DFT results

At the DFT (PBEsol) level, WO3 in Pm-3m (remark: doubtful) shows a lowest optical phonon at the zone centre (negative if imaginary) of -271.2 cm⁻¹. According to PBE+U, ScNiO3 in Pnma has a volume of 11.4 Å³ per atom. According to MACE-MPA-0 (machine-learned potential), RhCo3 in Cmmm ((010) biaxial strain, ε = +1.6%) has an energy relative to the unstrained cell of 5.018 meV/atom and a mean in-plane stress, positive in tension of 3.896 GPa. At the PBE0@PBE level, HfSi2N4 in Cc shows a calculated band gap of 3.86 eV. Experimentally, unstrained Cu2O (cubic, Pn-3m) has a density of 6 g/cm³ (298 K). According to DFT (PBEsol), cuprite Cu2O (uniaxial strain ∥ [110]: -1%) has a density of 6.199 g/cm³, a mean distance to the nearest neighbour of 1.840 Å, a shortest distance from O to its first shell of neighbours of 1.839 Å, a longest distance from O to its first shell of neighbours of 1.840 Å and a mean transverse strain of 0.485 %. According to DFT (PBE), a 2D sheet of CoBr2 (in-plane strain: -1.5%, biaxial) has a largest spin moment on one atom of 2.436 μB. According to DFT (PBE), Ba2ZrMnO6 in P4/mmm has a magnetic moment of 0.30 μB per atom. According to MACE-MPA-0 (machine-learned potential), MnNiCo6 in P4/mmm has a shear modulus (Hill average) of 90.87 GPa, a Young's modulus (Hill average) of 230.2 GPa, an elastic constant C11 of 239.7 GPa, an elastic constant C12 of 135.3 GPa, an elastic constant C13 of 124.2 GPa and an elastic constant C33 of 235.0 GPa. At the PET-OMat-S (machine-learned potential) level, Ag4PdCuSn2 in Pm shows a formation energy of -0.08 eV per atom. At the PW91 level, AgAl in R-3m (-2% uniaxial strain along [1-100]) shows a density of states within about 0.2 eV of the Fermi level of 0.338 states/eV per atom. When unstrained Cd (P63/mmc) is measured, the volume is 21.59 Å³/atom (diffraction). According to DFT (PBEsol), hcp Cd in P6_3/mmc ((0001) biaxial strain, ε = -4.5%) has a volume of 19.8 Å³ per atom. At the DFT-LDA level, Cs2Nb2I3Br3 in Amm2 (+1% biaxial strain in the (001) plane, other dimensions held) shows a mean distance to the nearest neighbour of 2.876 Å, a shortest distance from Br to its first shell of neighbours of 2.671 Å and a longest distance from Br to its first shell of neighbours of 2.748 Å. In experiments on Tl (Im-3m), the C11 is 43 GPa (at 523 K, by inelastic neutron scattering), the C12 is 39 GPa (at 523 K, by inelastic neutron scattering) and the C44 is 12 GPa (at 523 K, by inelastic neutron scattering). In experiments on Tl (P63/mmc), the shear modulus is 2.71 GPa and the Young's modulus is 7.94 GPa (293 K, annealed). According to DFT (PBE), beta-Tl has a density of states within about 0.2 eV of the Fermi level of 0.509 states/eV per atom, a shear modulus (Hill average) of 6.23 GPa, a Young's modulus (Hill average) of 17.34 GPa, an elastic constant C11 of 30.69 GPa, an elastic constant C12 of 24.51 GPa and an elastic constant C44 of 9.93 GPa. In the lab, unstrained AlN (P63mc) shows an electronic permittivity of 4.6. In the lab, unstrained AlN (wurtzite, P63mc) shows a refractive index of 2.1 (at 555 nm, 300 K). According to DFT (PBEsol), layered hexagonal AlN ((10-10) biaxial strain, ε = +1.5%) has a lowest optical phonon at the zone centre (negative if imaginary) of 175.2 cm⁻¹, a mean electronic relative permittivity of 4.714 and a long-wavelength refractive index (mean over directions) of 2.171. At the HSE06@PBE level, SrCd2As2 in P-3m1 ((0001) biaxial strain, ε = -1.2%) shows a calculated band gap of 0.95 eV. According to WC, NaFeO2 in R-3m (FM) (remark: doubtful) has a density of states within about 0.4 eV of the Fermi level of 0.592 states/eV per atom and a spin polarisation near the Fermi level of -98.29 %. At the GFN1-xTB (tight binding) level, In2Ga3P5 in R3m shows a volume of 23.7 Å³ per atom. According to DFT (PBE), SiC4 in R3m ((0001) biaxial strain, ε = +1%) has an energy relative to the unstrained cell of 3.192 meV/atom and a mean in-plane stress, positive in tension of 6.867 GPa. According to MS2, Tl2CdSnTe4 in I-42m (uniaxial strain ∥ [110]: -0.75%) has a hole mass (harmonic mean over directions) of 0.427 m_e. According to rigid-ion Morse (force field), tetragonal BaTiO3 in P4mm (at 2 GPa) (remark: doubtful) has a lowest optical phonon at the zone centre (negative if imaginary) of 195.2 cm⁻¹. When CuGaS2 (I-42d) is measured, the volume is 18.72 Å³/atom (diffraction). At the MACE-MPA-0 (machine-learned potential) level, CuGaS2 in P3m1 shows a volume of 19.3 Å³ per atom. At the DFT (PBE) level, CaTiN2 in P-6m2 (remark: doubtful) shows a density of states within about 0.2 eV of the Fermi level of 0.050 states/eV per atom. Measurements on Tl2SnCl6 (Fm-3m) find a volume of 27.53 Å³/atom (diffraction). At the DFT (r2SCAN) level, Tl2SnCl6 in Fm-3m shows a volume of 27.9 Å³ per atom. According to DFT (PBEsol), a sheet of ZrSnN2Cl2 (-1% biaxial strain in its plane) has an energy relative to the unstrained cell of 2.586 meV/atom and a mean in-plane stress, positive in tension of -2.094 N/m. According to PBE0+D3(BJ)-ATM, AlGaV2Se8 in C2 (under biaxial strain of +1.5% in the (001) plane, other dimensions fixed) has a calculated smallest direct gap of 1.640 eV. At the DFT (PBE) level, Li2CdZnF6 in R3 ((11-20) biaxial strain, ε = -1.5%) shows an electron effective mass of 0.53 electron masses. According to PBE+U, Na2CoF4 in P21/c has a magnetic moment of 0.43 μB per atom. According to DFT (PBEsol), a 2D sheet of MoS2 (in-plane strain: -1.2%, biaxial) has an electron effective mass of 0.72 electron masses. According to DFT (PBE), BaCaHf2O6 in P4/mmm has a shear modulus (Hill average) of 91.26 GPa, a Young's modulus (Hill average) of 230.4 GPa, an elastic constant C11 of 328.4 GPa, an elastic constant C12 of 82.97 GPa and an elastic constant C13 of 75.60 GPa. According to GW (G0W0 from PBE), SnGeSi2O8 in Pm (at a pressure of 5 GPa) has a calculated band gap of 4.37 eV. According to PET-MAD-S 1.6 (machine-learned potential), Ga5Al3N8 in Cm (Cm site ordering, fraction of unlike pairs = 58%) has an energy relative to the P3m1 order of -1.678 meV/atom. According to SCAN, HfZrNb2N4 in Pmm2 has a density of states within about 0.2 eV of the Fermi level of 0.419 states/eV per atom.